DFT results

When Ti₂Co in #139 (at 4 GPa) is calculated with OFR2, the atomic volume is 14 Å³ per atom. Experiment gives Ti2Co (Fd-3m) at ambient pressure a volume of 12.70 Å³/atom (diffraction).
We ran DFT (r2SCAN) on ordered ZnSn₀.₅Si₀.₅O₃ in #146 and found that its CBM effective mass is 0.28 mₑ.
We ran hybrid DFT (HSE06) on W3Zn2CdMg6 in Fmmm and found that its formation enthalpy is 0.6 eV per atom.
We ran DFT (LDA) on ordered In₀.₂₅Ga₀.₇₅As₀.₂₅Sb₀.₇₅ in #160 (remark: doubtful: it includes the strain energy of another functional's geometry) and found that its formation enthalpy is -0.1 eV per atom.
When Bi₂GeS in #122 is calculated with HISS, the atomic volume is 34 Å³ per atom.
When Co₅IrNi₂Si₄ in #121 is calculated with PET-OMat-S (machine-learned potential), the vt (polycrystal) is 2.761 km s⁻¹ and the Debye temperature ΘD from the average sound velocity is 396.3 K.
When ZrTiSi in #139 is calculated with DFT-PBEsol, the density of states N(E) averaged over approximately EF ± 0.2 eV is 0.882 states/eV per atom, the Voigt–Reuss–Hill shear modulus is 69.70 GPa, the Young's modulus (Voigt–Reuss–Hill average) is 179.6 GPa, the c11 is 187.8 GPa, the c12 is 142.3 GPa and the c13 is 78.00 GPa.
We ran SevenNet-0 (machine-learned potential) on TiMo₃CN in #44 and found that its formation enthalpy is -0.6 eV per atom.